Computed values

Task: estimate the SCAN result for Mg2AsI in R3m (+3% uniaxial strain along [11-20], other dimensions held).
Answer: computed E_g (direct) 1.079 eV

Q: What does PBE0 give for Pb2SSe in R-3m (at 1.5 GPa)?
A: The computed E_g (direct) is 1.211 eV.
Measurements on PbS0.5Se0.5 (alloy, Fm-3m) at ambient pressure find a band gap of 0.33 eV (300 K).

Task: estimate the r²SCAN result for tetragonal Tl2ClBr in P4/mmm.
Answer: computed E_g (direct) 2.436 eV

Task: estimate the r²SCAN result for rhombohedral indium gallium aluminum arsenide InGaAl3As5 in R3m (+0.75% biaxial strain in the (0001) plane).
Answer: computed E_g (direct) 0.721 eV

Task: estimate the GW (G₀W₀@PBE) result for trigonal HgAs2O6 in P-31m.
Answer: computed E_g (direct) 2.963 eV

Q: What does WC give for cubic barium strontium zirconium oxide BaSrZr2O6 in Fm-3m (on the lattice of BaSrTi2O6)?
A: The computed E_g (direct) is 3.420 eV.

Q: What does PBEsol give for natrite (soda ash) (+0.75% biaxial strain in the (001) plane)?
A: The computed E_g (direct) is 4.027 eV.

Q: What does GW (G₀W₀@PBEsol) give for rhombohedral BiSbS3 in R3m?
A: The computed E_g (direct) is 0.643 eV.

Q: What does LDA give for trigonal Ga3P2As in P3m1?
A: The computed E_g (direct) is 1.269 eV.

Q: What does B3LYP give for MgGeN2 in P3m1?
A: The computed E_g (direct) is 1.756 eV.
In experiments on MgGeN2 (Pna21), the band gap is 4.28 eV (film, optical transmittance).

Task: estimate the HSE06 result for triclinic vanadium(V) oxide in P-1 (+3% biaxial strain in the (100) plane, other dimensions held).
Answer: computed E_g (direct) 3.072 eV
Experimentally, unstrained V2O5 (Pmmn) has a smallest direct gap of 2.3 eV (powder, diffuse reflectance).

Task: estimate the SCAN result for orthorhombic bismuth lead hafnium oxide Bi2PbHfO6 in Pmm2.
Answer: computed E_g (direct) 1.292 eV

Q: What does PBE0@PBE give for monoclinic gallium aluminum oxide GaAlO3 in Cm (-0.8% biaxial strain in the (100) plane)?
A: The computed E_g (direct) is 5.962 eV.
When GaAlO3 (alloy, R-3c) is measured, the band gap is 6.45 eV (film, XPS energy-loss onset).

Task: estimate the HSE06 result for cubic BZO in Pm-3m (-3% biaxial strain in the (001) plane).
Answer: computed E_g (direct) 4.866 eV
As measured, unstrained BaZrO3 (cubic perovskite, Pm-3m) has a smallest direct gap of 5.3 eV (Gamma-Gamma).

Q: What does HSEsol give for hexagonal BTO in P63/mmc?
A: The computed E_g (direct) is 3.283 eV.
Experiment gives BaTiO3 (tetragonal, P4mm) a smallest direct gap of 3.13 eV (single crystal, 298 K, from k^2 extrapolation, optical absorption edge).

Q: What does LDA give for β-platinum diiodide (+4.5% shear strain between [100] and [010])?
A: The computed E_g (direct) is 0.837 eV.